## rutile SnO2 in P42/mnm, +1.2% shear strain between [001] and [110]
DFT-r2SCAN results
remark: without LO-TO splitting
top zone-centre optical mode: 764 cm⁻¹
experiment: unstrained SnO2 (rutile, P42/mnm): highest zone-centre phonon = 782 cm⁻¹ (single crystal, B2g)

## monoclinic ordered MgS<sub>0.25</sub>Te<sub>0.75</sub> in Cm, (001) plane strained biaxially by +2%
DFT-PBEsol results
remark: without LO-TO splitting
top zone-centre optical mode: 316 cm⁻¹

## orthorhombic arsenic trisulfide in Pmn2<sub>1</sub>, keeping the P<sub>2</sub>S<sub>3</sub> lattice
rVV10 results
remark: without LO-TO splitting
top zone-centre optical mode: 343 cm⁻¹

## cubic GaCuPdIr in F-43m, +2% equibiaxial strain in (001), other strain components zero
DFT-PBEsol results
remark: without LO-TO splitting
top zone-centre optical mode: 199 cm⁻¹

## cubic NiAgP in F-43m
DFT-PBEsol results
remark: without LO-TO splitting
top zone-centre optical mode: 281 cm⁻¹

## B2PAs in P-4m2, -1.5% biaxial strain in the (100) plane
DFT-PBEsol results
remark: without LO-TO splitting
top zone-centre optical mode: 786 cm⁻¹

## trigonal GaGeSb in P-3m1
DFT-r2SCAN results
remark: without LO-TO splitting
top zone-centre optical mode: 249 cm⁻¹

## tetragonal MgBeSi<sub>2</sub>P<sub>4</sub> in I-4
PET-MAD-S 1.6 (machine-learned potential) results
remark: without LO-TO splitting
top zone-centre optical mode: 521 cm⁻¹

## Ga2Sc3N5 in R3m
DFT-PBEsol results
remark: without LO-TO splitting
top zone-centre optical mode: 702 cm⁻¹

## orthorhombic SnAlMn in Pnma
DFT-r2SCAN results
remark: without LO-TO splitting
top zone-centre optical mode: 384 cm⁻¹

## CdS in P63mc, at 3 GPa
DFT-PBEsol results
remark: without LO-TO splitting
top zone-centre optical mode: 315 cm⁻¹
experiment: CdS (F-43m): highest zone-centre phonon = 246 cm⁻¹ (film, 4.1 nm, 100 K, in situ resonant Raman)

## stannite CdCu<sub>2</sub>SiTe<sub>4</sub>, under uniaxial strain of -1% in the [100] direction
DFT-r2SCAN results
remark: without LO-TO splitting
top zone-centre optical mode: 352 cm⁻¹

## tetragonal ZnSb<sub>2</sub> in I4<sub>1</sub>22, keeping the CdSb<sub>2</sub> lattice
PET-OMat-S (machine-learned potential) results
remark: without LO-TO splitting
top zone-centre optical mode: 154 cm⁻¹

## rhombohedral La<sub>2</sub>PTe in R-3m
DFT-PBEsol results
remark: without LO-TO splitting
top zone-centre optical mode: 252 cm⁻¹

## trigonal ordered PbSi<sub>0.5</sub>Ge<sub>1.5</sub> in P3m1
DFT-r2SCAN results
remark: without LO-TO splitting
top zone-centre optical mode: 307 cm⁻¹

## rock-salt MgSe in Fm-3m
DFT-r2SCAN results
remark: without LO-TO splitting
top zone-centre optical mode: 184 cm⁻¹